Simulation summary

## Ga₂Sc₃N₅ (C2/m), under biaxial strain of +2% in the (010) plane
r²SCAN results
a: 9.931 Å
unit cell dimension b: 4.397 Å
c-axis lattice parameter: 6.973 Å
ρ: 5.191 g/cm3
⟨dNN⟩: 2.156 Å
distance from scandium to the closest atom in its first coordination shell: 2.199 Å

## C₁₁H₇AuIN (P-1)
r²SCAN+D3(BJ) results
a: 4.653 Å
unit cell dimension b: 9.684 Å
c-axis lattice parameter: 12.23 Å
ρ: 2.963 g/cm3
⟨dNN⟩: 1.246 Å
distance from hydrogen to the closest atom in its first coordination shell: 1.082 Å
experiment: a = 4.74, b = 9.804, c = 12.383 Å (single crystal, 296 K, single-crystal X-ray diffraction, on the paper's own axes)

## CsRb3Pd2H8 (P-4), at 4 GPa
HSE06 results
a: 5.668 Å
c-axis lattice parameter: 7.963 Å
ρ: 3.961 g/cm3
⟨dNN⟩: 1.977 Å
distance from cesium to the closest atom in its first coordination shell: 2.864 Å
maximum first-shell bond length around cesium: 2.947 Å

## MgCdZnHgTe₄ (Pmm2), ε_[010] = +2%, uniaxial
r²SCAN results
a: 4.530 Å
unit cell dimension b: 4.634 Å
c-axis lattice parameter: 12.73 Å
ρ: 5.673 g/cm3
⟨dNN⟩: 2.771 Å
distance from tellurium to the closest atom in its first coordination shell: 2.682 Å

## Cu₂ZnGeS₄ (Ama2), under biaxial strain of -2% in the (001) plane
HSE06 results
a: 7.427 Å
unit cell dimension b: 7.412 Å

## C₄N₅S₃ (P-1)
r²SCAN+D3(BJ) results
a: 4.154 Å
unit cell dimension b: 8.401 Å
c-axis lattice parameter: 9.912 Å
ρ: 2.193 g/cm3
⟨dNN⟩: 1.427 Å
experiment: a = 4.446, b = 8.407, c = 9.671 Å (single crystal, 293 K, single-crystal X-ray diffraction, on the paper's own axes)

## MoSe2 (P-6m2)
HSE06+D3 results
a: 3.262 Å
c-axis lattice parameter: 20.23 Å
ρ: 6.781 g/cm3
⟨dNN⟩: 2.506 Å
distance from molybdenum to the closest atom in its first coordination shell: 2.506 Å
maximum first-shell bond length around molybdenum: 2.506 Å
experiment: MoSe2 (P63/mmc): density = 6.9 g/cm³

## Ca₅Au₄Mg (P4/mmm)
r²SCAN results
a: 3.649 Å
c-axis lattice parameter: 18.79 Å
ρ: 6.719 g/cm3
⟨dNN⟩: 3.145 Å

## V₄CuNi₃ (Fmm2), under biaxial strain of -1.5% in the (001) plane
r²SCAN results
a: 4.875 Å
unit cell dimension b: 8.226 Å
c-axis lattice parameter: 9.261 Å
ρ: 7.930 g/cm3
⟨dNN⟩: 2.432 Å
distance from copper to the closest atom in its first coordination shell: 2.438 Å

## Sc₃In₃SnSe₈ (R-3m), P = 4 GPa
r²SCAN results
a: 7.721 Å
c-axis lattice parameter: 21.44 Å
ρ: 5.534 g/cm3
⟨dNN⟩: 2.755 Å
distance from indium to the closest atom in its first coordination shell: 3.030 Å
maximum first-shell bond length around indium: 3.051 Å

## PuCoC₂ (Amm2)
PBEsol results
a: 3.558 Å
unit cell dimension b: 4.488 Å
c-axis lattice parameter: 5.867 Å
ρ: 11.59 g/cm3
⟨dNN⟩: 1.832 Å
distance from plutonium to the closest atom in its first coordination shell: 2.611 Å

## SrO (P6₃/mmc), under biaxial strain of -1% in the (11-20) plane
HSE06 results
a: 3.532 Å
c-axis lattice parameter: 6.145 Å
ρ: 5.142 g/cm3
⟨dNN⟩: 2.547 Å
distance from strontium to the closest atom in its first coordination shell: 2.547 Å
maximum first-shell bond length around strontium: 2.566 Å
experiment: unstrained SrO (Fm-3m): density = 4.9 g/cm³